Computed values

Formula, Symmetry, Case, Theory, Remark, Result, measured
Al1 In1 N2, P3m1, +1.5% uniaxial strain along [0001], vdW-DF-cx, -, calculated energy band gap 0.95 eV, "Al0.5In0.5N (alloy, wurtzite, P63mc): optical gap 2.56 eV (film, sputtered on sapphire, degenerate n-type 10^20-10^21 cm-3, Burstein-Moss shifted)"
Ag3 Na3 Sb2, R-3m, -, PET-OMat-S+D3(BJ) (machine-learned potential), -, wavenumber of the lowest-lying optical phonon at the Brillouin zone centre (negative if imaginary) 15.58 cm⁻¹, -
Cd1 Hg2 Mn1 S4, Cm, -, optB88-vdW, not the ground state, calculated energy band gap 0.00 eV, -
4H-ZnS, -, -1% uniaxial strain along [11-20], PBEsol, -, average volume per atom 19.1 Å³/atom, "unstrained ZnS (4-layer polytype, P63mc): volume 19.81 Å³/atom (diffraction)"
Al1 As1 O6 Sr2, Fm-3m, +1% uniaxial strain along [111], PBEsol, doubtful, ε∞ (isotropic average) 4.213; mean long-wavelength refractive index 2.053; birefringence (ne − no) 0.002, -
F6 In1 Na1 Sn1, P312, "+1% biaxial strain in the (0001) plane, other dimensions held", HSE06, without LO-TO splitting, highest Γ-point phonon frequency 554 cm⁻¹, -
Y2Co2SiGe, Imma, -, r2SCAN, -, calculated energy band gap 0.00 eV, -
Al3 B2 N1 P4, R3m, -, PBEsol+D3(BJ), doubtful: it includes the strain energy of another functional's geometry, ΔEf -0.37 eV/atom, -
C1 Si2 Ta2 Y1, P4/mmm, -, PBEsol, -, N(E) within ~0.2 eV of EF 0.441 states/eV per atom; polycrystalline shear modulus in the Voigt-Reuss-Hill approximation 87.51 GPa; VRH Young's modulus 224.4 GPa; elastic stiffness constant C11 385.3 GPa; elastic stiffness constant C12 71.73 GPa; elastic stiffness constant C13 104.3 GPa, -
Cl2 F4 Ga1 Tl1, C2/m, -, BLYP, doubtful: the cell and its end members may not have kept one structure, energy relative to the composition-weighted average of TlGaF6 and TlGaCl6 in their R-3 forms 13.21 meV per atom, -
LiRuF6, R-3, -, HISS, -, magnetic moment 0.38 Bohr magnetons per atom, -
Co1 Si1 V1, F-43m, -, DD-RSH-CAM, -, calculated energy band gap 1.31 eV, -
δ-Al3Ni2, P-3m1, "-3% uniaxial strain along [11-20], other dimensions held", HISS, -, calculated energy band gap 0.00 eV, -
Nb3 Se1 Te8, C2/m, -, HSE06+D3(BJ), -, average volume per atom 25.2 Å³/atom, -
Ir6 Ta1 Zr1, P4/mmm, -, PBEsol, -, N(E) within ~0.2 eV of EF 0.495 states/eV per atom; polycrystalline shear modulus in the Voigt-Reuss-Hill approximation 198.7 GPa; VRH Young's modulus 495.2 GPa; elastic stiffness constant C11 617.8 GPa; elastic stiffness constant C12 121.1 GPa; elastic stiffness constant C13 232.9 GPa, -
Cd5 S5 Se1 Zn1, P3m1, -, evGW0@r2SCAN, -, calculated energy band gap 2.34 eV, -